{"compound": "CoZrO₃", "space_group": "R3c", "system": "on the lattice of MnZrO3", "method": "DFT (PBE)", "net spin moment [μ_B/atom]": 0.00}
{"compound": "SbNiS3", "space_group": "C2/m", "system": "at 1.5 GPa", "method": "optB86b-vdW", "density of states within about 0.2 eV of the Fermi energy [states/eV per atom]": 0.480}
{"compound": "anatase titanium dioxide", "space_group": "I4₁/amd", "method": "DFT (PBEsol)", "cell volume per atom [Å³ per atom]": 11.3, "measured": "volume 11.36 Å³/atom (diffraction)"}
{"compound": "ordered Na₀.₅Li₀.₅TaS₃", "space_group": "Cmmm", "method": "MACE-MPA-0 (machine-learned potential)", "remark": "without LO-TO splitting", "highest phonon wavenumber at q = 0 (without LO–TO splitting) [cm^-1]": 402}
{"compound": "TiTaNbN₃", "space_group": "Pmm2", "system": "+2% uniaxial strain along [001]", "method": "DFT (PBEsol)", "unit cell dimension a [Å]": 2.892, "unit cell dimension b [Å]": 8.392, "length of lattice vector c [Å]": 5.145, "volumetric mass density [g cm⁻³]": 9.675, "mean nearest-neighbour distance [Å]": 2.186, "minimum first-shell coordination distance d_min of Ta [Å]": 2.186}
{"compound": "2H-Si₀.₅Ge₀.₅", "system": "+3% biaxial strain in the (0001) plane", "method": "PET-OMat-S (machine-learned potential)", "cell volume per atom [Å³ per atom]": 23.1}
{"compound": "TiV₂NbO₈", "space_group": "C2/m", "system": "+2.4% biaxial strain in the (010) plane", "method": "DFT (PBE)", "net spin moment [μ_B/atom]": 0.25}
{"compound": "Fe₃Co", "space_group": "R3̄m", "method": "DFT (PBE)", "remark": "doubtful", "net spin moment [μ_B/atom]": 1.37, "measured": "Fe0.75Co0.25 (alloy, Im-3m): saturation moment per atom 2.45 μB (magnetization)"}
{"compound": "o-hafnium oxide", "space_group": "Pca2₁", "system": "+2.4% biaxial strain in the (010) plane", "method": "HSE06@PBE", "calculated lowest direct bandgap [eV]": 6.421, "measured": "unstrained HfO2 (monoclinic, P21/c): smallest direct gap 5.61 eV (powder, 300 K, diffuse reflectance)"}
{"compound": "TiMo₃CN₃", "space_group": "P3m1", "system": "+1.6% biaxial strain in the (0001) plane", "method": "DFT (PBEsol)", "density of states within about 0.2 eV of the Fermi energy [states/eV per atom]": 0.330, "energy difference ΔE with respect to the unstrained lattice [meV atom⁻¹]": 11.02, "average of the two in-plane principal stresses (tension taken as positive) [GPa]": 11.01}
{"compound": "ordered Cd₀.₈Zn₀.₂Te", "space_group": "Imm2", "system": "-1% biaxial strain in the (001) plane", "method": "HSE06@PBE", "calculated lowest direct bandgap [eV]": 1.427, "measured": "unstrained Cd0.8Zn0.2Te (alloy, F-43m): band gap 1.57 eV (300 K, optical transmission cut-on)"}
{"compound": "A-type lutetium oxide", "method": "HSE06@PBE", "calculated band gap [eV]": 5.81, "measured": "Lu2O3 (Ia-3): band gap 5.5 eV"}
{"compound": "ordered In₀.₅Ga₀.₅S", "space_group": "P6₃mc", "method": "RPBE+D3", "calculated lowest direct bandgap [eV]": 0.926}
{"compound": "calcium chromite", "space_group": "Imma", "method": "PBEsol+U", "highest spin moment of any atom [μB]": 2.770, "measured": "CaCr2O4 (Pnma): ordered moment 2.88 μB (for Cr, 1.5 K, neutron powder diffraction)"}
{"compound": "Rb₂AgSb", "space_group": "Cmcm", "method": "DFT (PBEsol)", "electron band mass [m0]": 0.44}
{"compound": "TaCuIrCo", "space_group": "Pmmm", "method": "revPBE", "⟨v_F⟩ [10⁵ m/s]": 4.306}
{"compound": "KTlIn₂C₂", "space_group": "P6̄m2", "method": "DFT (PBEsol)", "volumetric mass density [g cm⁻³]": 6.494, "mean nearest-neighbour distance [Å]": 2.549, "unit cell dimension a [Å]": 3.747, "length of lattice vector c [Å]": 10.45, "avg. NN distance at the K site (12 neighbors) [Å]": 3.339}
{"compound": "ordered WSe₁.₂₅Te₀.₇₅", "space_group": "Cm", "system": "+1.5% uniaxial strain along [001], other dimensions held", "method": "MACE-MPA-0+D3(BJ) (machine-learned potential)", "energy difference ΔE with respect to the unstrained lattice [meV atom⁻¹]": 2.606, "stress along the uniaxial loading direction (positive for tension) [GPa]": 2.496}
{"compound": "2H-SiC", "space_group": "P63mc", "system": "started as wurtzite", "method": "GFN1-xTB (tight binding)", "calculated lowest direct bandgap [eV]": 4.218, "measured": "SiC (3C, F-43m): smallest direct gap 5.8 eV (X5v-X1c critical point transition, assigned with band calculation, reflectivity)"}
{"compound": "molybdenum trioxide", "system": "free-standing 2D crystal, +0.5% biaxial strain in its plane", "method": "HSE06@PBE", "E_vac − E_CBM [eV]": 6.30}
{"compound": "ScBN₂", "space_group": "P3m1", "method": "r2SCAN meta-GGA", "m_h* (harmonic average over directions) [m0]": 1.024}
{"compound": "ordered Na₀.₇₅Li₀.₂₅NbO₃", "space_group": "C2", "system": "+0.75% biaxial strain in the (001) plane", "method": "r2SCAN meta-GGA", "energy difference ΔE with respect to the unstrained lattice [meV atom⁻¹]": 1.233, "average of the two in-plane principal stresses (tension taken as positive) [GPa]": 1.924}
{"compound": "ordered Ge₀.₂₅Si₀.₇₅O₂", "space_group": "C2/m", "system": "-0.5% biaxial strain in the (100) plane", "method": "HSE06@PBE", "calculated band gap [eV]": 5.65}
{"compound": "ordered Cd₀.₅Zn₀.₅O", "space_group": "P3m1", "system": "on the lattice of MgZnO2", "method": "DFT (PBEsol)", "mean nearest-neighbour distance [Å]": 1.925, "avg. NN distance at the Cd site (4 neighbors) [Å]": 2.064}